DFT results

With PET-OMat-S (machine-learned potential), we obtain for C15 LaNi2 a volume of 16.5 Å³/atom. When it is measured, the volume is 16.29 Å³/atom (diffraction).
With DFT-r2SCAN, we obtain for V2WMoTe8 in P-6m2, No. 187 a net magnetic moment of 0.17 μB/atom.
With DFT-r2SCAN, we obtain for HfTiN in Pmn21, No. 31 (+1.6% axial strain along [010] at fixed cross-section) a density of states within about 0.2 eV of the Fermi level of 0.434 states/eV per atom, an energy relative to the unstrained cell of 3.133 meV/atom and a uniaxial stress, positive in tension of 4.499 GPa.
With DFT-PBE, we obtain for ErZn5 in P6/mmm, No. 191 (-1% uniaxial deformation along [0001]) a lattice constant c of 4.193 Å. As measured, unstrained ErZn5 (P6/mmm) has a = 5.388, c = 4.185 Å (diffraction).
With DFT-r2SCAN, we obtain for BaAu4Sb2 in R-3m a calculated band gap of 0.00 eV.
Calculations on Ta2MoVC4 in C2/m (+2% biaxial strain in the (001) plane, other dimensions held) with PW91 yield a density of states within about 0.2 eV of the Fermi level of 0.421 states/eV per atom.
Calculations on CuAu-ordered InGaSb2 with PBE+D3(BJ) yield a volume of 32.4 Å³/atom.
Calculations on Gd2SiMoO8 in I-4, No. 82 ((001) plane strained biaxially by -0.75%) with CHGNet 0.3.0 (machine-learned potential) yield an energy relative to the unstrained cell of 1.010 meV/atom and a mean in-plane stress, positive in tension of -1.746 GPa.
With CHGNet 0.3.0 (machine-learned potential), we obtain for fcc palladium a volume of 15.4 Å³/atom. Experiment gives it a volume of 14.71 Å³/atom (diffraction).
Calculations on c-boron arsenide with DFT (LDA) yield a Poisson's ratio (Hill average) of 0.153, a Vickers hardness (empirical estimate) of 20.21 GPa, a longitudinal speed of sound in a polycrystal of 7.817 km/s, a transverse speed of sound in a polycrystal of 5.002 km/s and an elastic Debye temperature of 690.5 K. In the lab, it shows a Poisson's ratio of 0.22 (cubic), a Knoop hardness of 19 GPa and a Debye temperature of 800 K (zincblende).
Calculations on α-tungsten monoboride ((001) plane strained biaxially by -1.6%) with DFT-r2SCAN yield a volume of 10.2 Å³/atom. Experimentally, unstrained WB (I41/amd) has a volume of 10.27 Å³/atom (diffraction).
With PET-OMAD-S (machine-learned potential), we obtain for Pd3Cd3Sb2 in Pm, No. 6 a formation energy of -0.27 eV/atom.
With PET-OMAD-S (machine-learned potential), we obtain for ScInYN3 in P-3m1, No. 164 a lowest optical phonon at the zone centre (negative if imaginary) of 73.01 cm⁻¹.
With PBE0, we obtain for Ga2AlP2N in P3m1, No. 156 ((11-20) plane strained biaxially by -1.5%) a calculated smallest direct gap of 0.575 eV.
Calculations on Y2PdInSn4 in P4/mmm with DFT-PBEsol yield a volume of 22.8 Å³/atom.
With DFT-PBE, we obtain for manganese phosphide (MnP) in P63/mmc, No. 194 a net magnetic moment of 0.96 μB/atom. When MnP (Pnma) is measured, the saturation moment per atom is 0.65 μB (saturation moment per Mn atom).